Computed values

| Crystal | Space group | Case | Functional | Result | expt. |
|---|---|---|---|---|---|
| Mn3CrS6 | R-3 | Ti_Mn defect (site 2 of 2), 1 in 9 | r2SCAN | unit-cell edge length a 6.076 Å; c-axis length 16.70 Å; mean distance between the dopant and its 6 nearest neighbours 2.435 Å; change in average atomic volume 0.990 % | - |
| YB4 | P4/mbm | Br_B defect (site 2 of 3), 3.12% Br | r2SCAN | unit-cell edge length a 7.205 Å; c-axis length 4.089 Å; mean distance between the dopant and its 3 nearest neighbours 2.088 Å; change in average atomic volume 4.658 % | - |
| ZnWO4 | P2/c | Lu substituting for W, 1 in 4 | r2SCAN | unit-cell edge length a 4.679 Å; cell parameter along the b axis 5.747 Å; c-axis length 5.082 Å; mean distance between the dopant and its 6 nearest neighbours 2.176 Å; change in average atomic volume 3.874 % | - |
| CdGePAs | Cc | - | r2SCAN | unit-cell edge length a 8.301 Å; cell parameter along the b axis 8.304 Å; c-axis length 6.871 Å; β (conventional cell) 126.5 deg | - |
| NiMo3 | Pm-3n | Pb_Mo defect, 1 in 24 | r2SCAN | unit-cell edge length a 4.884 Å; mean distance between the dopant and its 14 nearest neighbours 2.898 Å; change in average atomic volume 1.694 % | - |
| Rh4FeZrMg2 | P4/mmm | Sn_Mg defect (site 1 of 2), 1 in 8 | r2SCAN | unit-cell edge length a 4.390 Å; c-axis length 6.281 Å; mean distance between the dopant and its 8 nearest neighbours 2.673 Å; change in average atomic volume 1.090 % | - |
| PbZrSr2O6 | P21/c | La_Zr defect, 1 in 4 | r2SCAN | unit-cell edge length a 5.877 Å; cell parameter along the b axis 5.990 Å; c-axis length 10.23 Å; mean distance between the dopant and its 6 nearest neighbours 2.314 Å; change in average atomic volume 3.316 % | - |
| BiPd6La | P4/mmm | Ni_Pd defect (next to 4 La and 8 Pd), 1 in 24 | r2SCAN | unit-cell edge length a 4.158 Å; c-axis length 8.222 Å; mean distance between the dopant and its 12 nearest neighbours 2.923 Å; change in average atomic volume -0.663 % | - |
| PdRb2SSe | Cm | - | r2SCAN | unit-cell edge length a 13.48 Å; cell parameter along the b axis 10.01 Å; c-axis length 8.398 Å; crystallographic density Dx 4.593 g/cc; mean NN distance 2.821 Å; β (conventional cell) 97.58 deg | - |
| ScBa2SbO6 | Fm-3m | Ge_Sb defect, 1 in 4 | r2SCAN | unit-cell edge length a 8.188 Å; mean distance between the dopant and its 6 nearest neighbours 1.945 Å; change in average atomic volume -1.194 % | - |
| Sc7Y7Te2Se12 | R3 | far pair | r2SCAN | unit-cell edge length a 10.62 Å; c-axis length 19.64 Å; shortest Te–Te distance 6.843 Å | - |
| HfMoSi | Pnma | - | r2SCAN | unit-cell edge length a 6.935 Å; cell parameter along the b axis 3.482 Å; c-axis length 8.174 Å; crystallographic density Dx 10.18 g/cc; mean NN distance 2.578 Å; average distance from Hf to its 9 nearest neighbors 2.876 Å | - |
| MoO2Cl2 | - | N_O defect (site 2 of 2) in a sheet, 1 in 8 | HSE06 | unit-cell edge length a 3.954 Å; cell parameter along the b axis 7.808 Å; thickness between the outermost atoms 4.502 Å; average distance from the impurity site to its closest neighbour 1.758 Å; relative change in area per atom -0.317 % | - |
| Ni8SnAs2 | P-1 | - | r2SCAN | unit-cell edge length a 4.465 Å; cell parameter along the b axis 5.036 Å; c-axis length 6.770 Å; crystallographic density Dx 9.147 g/cc; mean NN distance 2.329 Å; shortest interatomic distance 2.267 Å | - |
| hexagonal YSi2 | - | - | r2SCAN | unit-cell edge length a 4.063 Å; c-axis length 4.001 Å | a = 3.83, c = 4.14 Å (diffraction) |
| chalcopyrite CdGeP2 | - | Bi_P defect, 1 in 16 | r2SCAN | unit-cell edge length a 5.816 Å; c-axis length 10.92 Å; mean distance between the dopant and its 4 nearest neighbours 2.727 Å; change in average atomic volume 2.765 % | - |
| PdAu2Al6 | Immm | - | r2SCAN | unit-cell edge length a 4.235 Å; cell parameter along the b axis 5.976 Å; c-axis length 12.66 Å; crystallographic density Dx 6.861 g/cc; mean NN distance 2.557 Å; shortest interatomic distance 2.537 Å | - |
| Cu4RuY5 | - | slab model of the (110) surface, about 7 Å thick | PBEsol | unit-cell edge length a 4.824 Å; cell parameter along the b axis 17.06 Å; mean NN distance 2.852 Å; thickness between the outermost atoms 4.874 Å | - |
| FeIrPt6 | C2/m | Co substituting for Fe, 1 in 4 | PBEsol | unit-cell edge length a 5.453 Å; cell parameter along the b axis 5.453 Å; c-axis length 8.269 Å; mean distance between the dopant and its 12 nearest neighbours 2.691 Å; change in average atomic volume -0.186 % | - |
| RhNaSe2 | R3m | - | r2SCAN | unit-cell edge length a 3.768 Å; c-axis length 20.12 Å | - |
| AlCr4V | F-43m | W_Cr defect, 1 in 16 | r2SCAN | unit-cell edge length a 6.723 Å; mean distance between the dopant and its 6 nearest neighbours 2.447 Å; change in average atomic volume 2.151 % | - |
| ScCuSSe | C2/m | - | HSE06 | unit-cell edge length a 14.12 Å; cell parameter along the b axis 3.789 Å; c-axis length 6.613 Å; crystallographic density Dx 4.580 g/cc; mean NN distance 2.410 Å; β (conventional cell) 115.9 deg | - |
| rock-salt CaSe | Fm-3m | - | r2SCAN | unit-cell edge length a 5.943 Å; crystallographic density Dx 3.767 g/cc; mean NN distance 2.972 Å; average distance from Ca to its 6 nearest neighbors 2.972 Å | a = 5.91 Å (host lattice for dilute Eu2+ doping), density = 3.8 g/cm³ (cubic, 298 K) |
| rutile MgF2 | - | S_F defect, under -1% of biaxial strain in the (001) plane, 1 in 16 | PBEsol | unit-cell edge length a 4.579 Å; c-axis length 3.180 Å; mean distance between the dopant and its 3 nearest neighbours 2.328 Å; change in average atomic volume 3.393 % | - |
| MnCuGa | P63/mmc | - | PBEsol | unit-cell edge length a 4.086 Å; c-axis length 5.255 Å | - |
| ordered AlP0.5As0.5 | C2 | - | r2SCAN | unit-cell edge length a 5.573 Å; cell parameter along the b axis 16.72 Å; c-axis length 5.573 Å | - |
| wolframite-type MgWO4 | P2/c | - | HSE06 | unit-cell edge length a 4.691 Å; cell parameter along the b axis 5.685 Å; c-axis length 4.918 Å; β (conventional cell) 90.67 deg | a = 4.689, b = 5.675, c = 4.928 Å (wolframite, powder x-ray diffraction, on the paper's own axes) |
| SrO2 | Cmcm | Y_Sr defect, 1 in 12 | r2SCAN | unit-cell edge length a 5.207 Å; cell parameter along the b axis 8.135 Å; c-axis length 4.846 Å; mean distance between the dopant and its 8 nearest neighbours 2.384 Å; change in average atomic volume -1.553 % | - |
| Al3Pt12W | P4/mmm | - | r2SCAN | unit-cell edge length a 3.911 Å; c-axis length 15.63 Å | - |
| SnGa6AgCa2 | C222 | Ti_Ca defect, 1 in 6 | PBEsol | unit-cell edge length a 6.138 Å; cell parameter along the b axis 6.057 Å; c-axis length 11.02 Å; mean distance between the dopant and its 16 nearest neighbours 3.431 Å; change in average atomic volume -0.029 % | - |
| CdPbSeTe | P1 | - | rVV10 | unit-cell edge length a 4.480 Å; cell parameter along the b axis 9.921 Å; c-axis length 10.18 Å | - |
| tetragonal SrTiO3 | I4/mcm | Sb substituting for Ti, 1 in 8 | r2SCAN | unit-cell edge length a 5.531 Å; c-axis length 7.879 Å; mean distance between the dopant and its 6 nearest neighbours 1.962 Å; change in average atomic volume 1.121 % | - |